Simulation summary

When Pb3SSeTe [Imm2] is calculated with revPBE, the average volume per atom is 31.9 A^3/atom. We ran r2SCAN+rVV10 on InGa2N2Sb [Imm2] and found that its average volume per atom is 16.9 A^3/atom. When zinc-blende GaN [F-43m] (at 1.5 GPa) is calculated with LAK, the average volume per atom is 11.7 A^3/atom. Experiment gives GaN (P63mc) at ambient pressure a volume of 11.52 Å³/atom (diffraction). When Al8C3Sn3 [C2/m] (at 5 gigapascals) is calculated with PBEsol, the average volume per atom is 16.3 A^3/atom.